DFT results

evGW0@PBEsol run on orthorhombic LaYO3 in Pnma, +2.4% biaxial strain in the (001) plane, other dimensions held finished: calculated band gap = 7.73 eV
RS-DDH run on Pb3Sn2SeTe4 in R-3m, rhombohedral finished: calculated band gap = 0.45 eV
GGA-PBEsol run on SrThCl6 in R-3, rhombohedral finished: calculated band gap = 4.82 eV
HSE06+D3 run on Y2CBr2 in R-3m, +2.4% shear strain between [11-20] and [0001] finished: calculated band gap = 1.63 eV
HSE06+D3(BJ) run on SnP in R3m, rhombohedral (remark: doubtful) finished: calculated band gap = 0.22 eV
HSE run on CsRb2ReO4 in I-4, tetragonal, +2.4% biaxial strain in the (001) plane finished: calculated band gap = 3.31 eV
DD-r2SCANH run on ordered Mo0.5W0.5S2 in P-6m2, hexagonal finished: calculated band gap = 1.31 eV; vs experimental value: Mo0.5W0.5S2 (alloy, P63/mmc): band gap = 1.4 eV (photoluminescence at ambient conditions)
GGA-PBEsol run on α-BaZrP2O8 finished: calculated band gap = 4.39 eV
LDA run on HgAlSCl in P3m1, trigonal finished: calculated band gap = 1.03 eV
ωB97X run on ordered Sn0.5GeSi1.5N4 in R-3m, rhombohedral finished: calculated band gap = 8.30 eV
GGA-PBEsol run on Ag5Al3 in P4/mmm, tetragonal finished: calculated band gap = 0.00 eV
HSE run on Ga3PAs2 in I-4m2, tetragonal, +2.4% biaxial strain in the (001) plane finished: calculated band gap = 1.41 eV